First-principles data

formula & space group & method & remark & result & experimental value \\
\hline
Fe5Ir3 & Cmmm & r2SCAN meta-GGA & - & largest atomic moment 3.28 μB; magnetisation 2.04 T; size of the spin polarisation at Fermi level 37 %; lead of parallel spins over the best other order 115 meV per magnetic atom & - \\
L21 Fe2TaGa & - & r2SCAN meta-GGA & - & largest atomic moment 1.99 μB; magnetisation 0.00 T; size of the spin polarisation at Fermi level 0.00 %; lead of parallel spins over the best other order -14 meV per magnetic atom & - \\
KCoAs & P4/nmm, #129 & r2SCAN meta-GGA & - & largest atomic moment 0.94 μB; magnetisation 0.00 T; size of the spin polarisation at Fermi level 0.00 %; lead of parallel spins over the best other order -20 meV per magnetic atom & - \\
MnV5O12 & C2/m & r2SCAN+U & - & largest atomic moment 3.76 μB; magnetisation 0.45 T; lead of parallel spins over the best other order 6 meV per magnetic atom & - \\
Ca2Cu3O4Cl2 & I4/mmm, #139 & r2SCAN+U & the magnetic order is undecided & largest atomic moment 0.68 μB; magnetisation 0.07 T; lead of parallel spins over the best other order -119 meV per magnetic atom & - \\
Pt2VO6 & P42/mnm & r2SCAN+U & - & largest atomic moment 0.87 μB; magnetisation 0.00 T; lead of parallel spins over the best other order -10 meV per magnetic atom & - \\
PbVO3 & P21/m & r2SCAN+U & - & largest atomic moment 0.71 μB; magnetisation 0.00 T; lead of parallel spins over the best other order -0.7 meV per magnetic atom & - \\
Sr2CuTaO6 & I4/m, #87 & r2SCAN+U & - & largest atomic moment 1.03 μB; magnetisation 0.00 T; lead of parallel spins over the best other order -85.5 meV per magnetic atom & - \\
VMnFe6 & P4/mmm, #123 & r2SCAN meta-GGA & - & largest atomic moment 3.32 μB; magnetisation 1.96 T; size of the spin polarisation at Fermi level 41 % & - \\
Cs3MnO3 & P2_1/c, #14 & r2SCAN+U & - & largest atomic moment 3.14 μB; magnetisation 0.00 T; lead of parallel spins over the best other order -29 meV per magnetic atom & - \\
Bi3TiO7 & C222_1, #20 & r2SCAN meta-GGA & the magnetic order is undecided & largest atomic moment 0.08 μB; magnetisation 0.03 T; size of the spin polarisation at Fermi level 0.00 %; lead of parallel spins over the best other order 0.0 meV per magnetic atom & - \\
NaRuO2 & Fd-3m, #227 & SCAN & - & largest atomic moment 0.68 μB; magnetisation 0.28 T; size of the spin polarisation at Fermi level 100 %; lead of parallel spins over the best other order 14 meV per magnetic atom & - \\
Nb2O3F3 & C2/c, #15 & r2SCAN meta-GGA & the magnetic order is undecided & largest atomic moment 0.20 μB; magnetisation 0.08 T; size of the spin polarisation at Fermi level 28 %; lead of parallel spins over the best other order 2 meV per magnetic atom & - \\
half-Heusler TiPtSb & - & DFT-LDA & - & largest atomic moment 0.66 μB; magnetisation 0.17 T; size of the spin polarisation at Fermi level 65 %; lead of parallel spins over the best other order 32 meV per magnetic atom & - \\
CuMg3O4 & I4/mmm, #139 & r2SCAN+U+rVV10 & - & largest atomic moment 0.63 μB; magnetisation 0.00 T; lead of parallel spins over the best other order -122 meV per magnetic atom & - \\
NiAu3O6 & R-3m, #166 & r2SCAN+U & - & largest atomic moment 1.68 μB; magnetisation 0.07 T; lead of parallel spins over the best other order 1 meV per magnetic atom & - \\
MgCo2(AsO4)2 & C2/m & r2SCAN+U & - & largest atomic moment 2.63 μB; magnetisation 0.00 T; lead of parallel spins over the best other order -9 meV per magnetic atom & - \\
Li3MnF6 & P1 & r2SCAN+U & the magnetic order is undecided & largest atomic moment 3.29 μB; magnetisation 0.47 T; lead of parallel spins over the best other order 0.0 meV per magnetic atom & - \\
ScMn4Co8Ga3 & Pm-3m, #221 & r2SCAN meta-GGA & - & largest atomic moment 3.14 μB; magnetisation 1.19 T; size of the spin polarisation at Fermi level 33 %; lead of parallel spins over the best other order 8 meV per magnetic atom & - \\
hcp cobalt & P6_3/mmc, #194 & r2SCAN meta-GGA & - & largest atomic moment 1.89 μB; magnetisation 1.92 T; size of the spin polarisation at Fermi level 68 %; lead of parallel spins over the best other order 141 meV per magnetic atom & ordered moment 1.71 μB (powder, for Co), saturation magnetisation 1.817 T (hcp) \\
Sr3Ca2ZrIr & P4/nmm, #129 & r2SCAN meta-GGA & - & largest atomic moment 0.05 μB; magnetisation 0.03 T; size of the spin polarisation at Fermi level 4 % & - \\
CeTiN2 & Pmmn & r2SCAN meta-GGA & - & largest atomic moment 0.52 μB; magnetisation 0.00 T; size of the spin polarisation at Fermi level 0.00 %; lead of parallel spins over the best other order -16 meV per magnetic atom & - \\
NaSrTiReO6 & P4mm, #99 & r2SCAN meta-GGA & the magnetic order is undecided & largest atomic moment 0.27 μB; magnetisation 0.00 T; size of the spin polarisation at Fermi level 0.00 %; lead of parallel spins over the best other order -4 meV per magnetic atom & - \\
ruthenium(IV) oxide (RuO2) & I4/m, #87 & r2SCAN+rVV10 & - & largest atomic moment 0.78 μB; magnetisation 0.00 T; size of the spin polarisation at Fermi level 0.00 %; lead of parallel spins over the best other order -57 meV per magnetic atom & - \\
CoMn4N5 & I4/m, #87 & r2SCAN meta-GGA & - & largest atomic moment 3.14 μB; magnetisation 0.00 T; size of the spin polarisation at Fermi level 0.00 %; lead of parallel spins over the best other order -94 meV per magnetic atom & - \\
MnNi2Pt & P4/mmm, #123 & r2SCAN meta-GGA & - & largest atomic moment 3.73 μB; magnetisation 1.26 T; size of the spin polarisation at Fermi level 16 %; lead of parallel spins over the best other order 74 meV per magnetic atom & - \\
Pb2MoO4 & P2_1/c, #14 & r2SCAN+U & - & largest atomic moment 1.17 μB; magnetisation 0.21 T; lead of parallel spins over the best other order 2 meV per magnetic atom & - \\
CoZn3 & I4/mmm, #139 & r2SCAN meta-GGA & the magnetic order is undecided & largest atomic moment 1.36 μB; magnetisation 0.00 T; size of the spin polarisation at Fermi level 0.00 %; lead of parallel spins over the best other order -2.2 meV per magnetic atom & - \\
KBa3Hf2Nb2O12 & P4/mmm, #123 & r2SCAN+rVV10 & the magnetic order is undecided & largest atomic moment 0.16 μB; magnetisation 0.03 T; size of the spin polarisation at Fermi level 26 %; lead of parallel spins over the best other order 0.0 meV per magnetic atom & - \\
CaCoGe & P4/nmm, #129 & r2SCAN meta-GGA & - & largest atomic moment 1.29 μB; magnetisation 0.00 T; size of the spin polarisation at Fermi level 0.00 %; lead of parallel spins over the best other order -53 meV per magnetic atom & - \\
BaTaN2 & P4/nmm & r2SCAN meta-GGA & the magnetic order is undecided & largest atomic moment 0.09 μB; magnetisation 0.07 T; size of the spin polarisation at Fermi level 35 % & - \\
Sc2C & R-3m & r2SCAN meta-GGA & the magnetic order is undecided & largest atomic moment 0.02 μB; magnetisation 0.04 T; size of the spin polarisation at Fermi level 37 % & - \\